Calculated properties

Formula & Space group & Case & Theory & Result & lab value \\
\hline
FePI & No. 31 & under uniaxial strain of +2% in the [010] direction & DFT-r2SCAN & mean atomic volume 18.4 Å^3/atom & - \\
GaAlN$_2$ & No. 156 & biaxial ε$_∥$ = -1%, (0001) plane & PET-OMat-S (machine-learned potential) & mean atomic volume 11.0 Å^3/atom & - \\
Cd2ZnS2Se & P3m1 & - & Stillinger-Weber (force field) & bulk modulus B 70 GPa & - \\
Cd$_2$HgSe$_3$ & No. 156 & - & DFT-PBEsol & Voigt–Reuss–Hill shear modulus 14.67 GPa; Hill-averaged Young's modulus 40.23 GPa; elastic tensor component C$_{11}$ 76.73 GPa; elastic tensor component C$_{12}$ 42.38 GPa; elastic tensor component C$_{13}$ 37.43 GPa; elastic tensor component C$_{33}$ 80.35 GPa & - \\
SnZnTe$_2$ & No. 140 & - & DFT-r2SCAN & D(E) averaged from about 0.4 eV below to about 0.4 eV above E$_F$ 0.415 states/eV per atom & - \\
paraelectric LiTaO$_3$ & - & - & HSE06@PBE & computed smallest direct gap 5.207 eV & LiTaO3 (R3c): smallest direct gap = 4.9 eV (298 K) \\
hcp Pd & - & under biaxial strain of +2% in the (10-10) plane, other dimensions fixed & DFT-PBE & D(E) averaged from about 0.2 eV below to about 0.2 eV above E$_F$ 2.466 states/eV per atom; E$_{strained}$ − E$_{unstrained}$ 12.40 meV atom⁻¹; avg. in-plane stress (+ = tension) 6.236 GPa & - \\
double perovskite Ba$_2$MnMoO$_6$ & - & - & MACE-MPA-0 (machine-learned potential) & mean atomic volume 14.5 Å^3/atom & volume = 13.62 Å³/atom (diffraction) \\